Calculated properties

DFT-PBEsol gives the neutral point defect V_{In} in rocksalt InTe (supercell of 32 atoms, under indium-rich conditions) a formation energy of 0.51 eV.

rev-vdW-DF2 gives a sheet of BN (P-6m2) (4 layers) (remark: doubtful) an ionization potential of 6.04 eV.

DFT-PBE predicts that a thin (110)-oriented layer of Ag1 Pb1 (thickness of about 13 Å, with substitution of the outermost Ag by Li) has a density of states within about 0.2 eV of the Fermi level of 0.346 states/eV per atom.

Measurements on Ni2P (P-62m) find a volume of 11.17 Å³/atom (diffraction). DFT-PBEsol gives Ni2P (P-62m) a volume of 10.8 Å³ per atom.